r2SCAN gives orthorhombic Hf2ZrO (Cmmm) a 300 K resistivity of 8-nm-wide square nanowires calculated with the r²SCAN functional of 27.8 uOhm cm.
r2SCAN gives eta-W3Co3N an elastic shear modulus of 123 GPa and a modulus of elasticity of 324 GPa.
r2SCAN gives orthorhombic PdTe4 (Pmna) an energy width of the hyperbolic regime of 0.00 eV, a chroma in the L*a*b* color space of 2, a CIE L* of 83, a CIELAB red–green component of 1, a b* value of 0.0 and a lowest plasma energy Ep over electric-field directions of 2.33 eV.
r2SCAN predicts that cubic Ca6MnO8 (Fm-3m) has a crystallographic density Dx of 3.42 g/cc, a decomposition energy (negative if stable) of 24 meV/atom and a cohesive energy of 5.57 eV per atom.
Experiment gives the (110) surface of Ir (Fm-3m) a work function of 5.42 eV (single crystal, (110) face, recommended value from a review of measurements). r2SCAN predicts that the (110) surface of fcc Ir (Fm-3m) has a work function Φ of 5.16 eV.
r2SCAN with the coupling to phonons gives orthorhombic Zr4AlN2 (Cmcm) a r2SCAN Sommerfeld coefficient of 8.38 mJ/(mol K²).
r2SCAN gives orthorhombic SrPdIn2 (Cmcm) an E_form of -0.70 eV per atom.
r2SCAN predicts that the (2-1-12) facet of trigonal CeGaSbO6 (P312) has an E_vac − E_VBM of 6.92 eV.
r2SCAN+rVV10 predicts that tetragonal Ag2CdSiTe4 (I-42m) has a K0 of 48 GPa.
r2SCAN gives rhombohedral Ca2PF (R-3m) an atomic volume of 20.9 Å3/atom.
r2SCAN+rVV10 predicts that tetragonal Ag2InBS4 (I-4) has an atomic volume of 19.9 Å3/atom.
r2SCAN predicts that the (20-21) facet of trigonal Zr5Te6 (P-3m1) has a surface energy per unit area of 0.73 J m-2.